1. zincblende CdS (F$\bar{4}$3m, cubic): DFT-PBEsol average volume per atom 24.8 Å3/atom; vs experimental value: volume 24.81 Å³/atom (diffraction)
2. CdZn3Se4 (P3m1): PET-OMat-S (machine-learned potential) average volume per atom 25.1 Å3/atom
3. cubic RbBr (Fm$\bar{3}$m, cubic), using the KBr cell parameters: DFT-HSE06 calculated band-gap energy 5.70 eV; vs experimental value: unstrained RbBr (rocksalt, Fm-3m): band gap 7.4 eV
4. orthorhombic HfNiSi$_2$ (Pmn2$_1$, orthorhombic): DFT-PBEsol calculated band-gap energy 0.00 eV
5. monoclinic Sn$_2$HfGeSi$_2$N$_8$ (Pm, monoclinic): DFT-PBEsol (remark: doubtful) hole effective mass m$_h$* harmonically averaged over directions 1.361 m₀
6. trigonal NbPtS$_2$Se$_2$ (P3m1, trigonal): rev-vdW-DF2 (remark: without LO-TO splitting) highest Γ-point phonon frequency 345 cm⁻¹
7. trigonal Cd$_2$BiAsTe$_6$ (P31m, trigonal): MACE-MPA-0 (machine-learned potential) enthalpy of formation -0.11 eV per atom
8. L12 Pt3In (Pm-3m): PET-MAD-S 1.6 (machine-learned potential) average volume per atom 16.2 Å3/atom; vs experimental value: volume 15.86 Å³/atom (diffraction)